B6Ir21Sn2 (Fm-3m, #225) by PBEsol => volume 13 A^3/atom
Al4CoIrPt2 (Cmmm, #65) by SevenNet-l3i5 (machine-learned potential) => volume 14 A^3/atom
Ba2SrHf3O9 (P4/mmm), at 3 GPa by r2SCAN => volume 14 A^3/atom
ScInGaAlS6 (R3) by HSE06 => volume 20 A^3/atom
HfSnPt2S8 (P2/m) by rVV10 => volume 21 A^3/atom
Au3CaGa (I4mm, #107) by PBEsol => volume 20 A^3/atom; vs experimental value: Au3CaGa (Pa-3): volume = 18.77 Å³/atom (273 K, diffraction)
Te5Zr (Cmcm, #63), ε_[001] = -0.75%, uniaxial by SCAN+rVV10 => volume 33 A^3/atom
Al3InP4 (Amm2, #38) by WC => volume 22 A^3/atom
GeO4Si (Fdd2, #43), ε_[001] = +1.5%, uniaxial by PBEsol => volume 15 A^3/atom
C5H5Br5 (P2_1/c, #14) by rVV10 => volume 16 A^3/atom; vs experimental value: volume = 16.50 Å³/atom (150 K, diffraction)
La2Au3Al4Ge (P-4m2), -3% uniaxial strain along [100] by r²SCAN+SOC => volume 20 A^3/atom
S4Sr3Zn (P4/mmm, #123) by mBEEF => volume 26 A^3/atom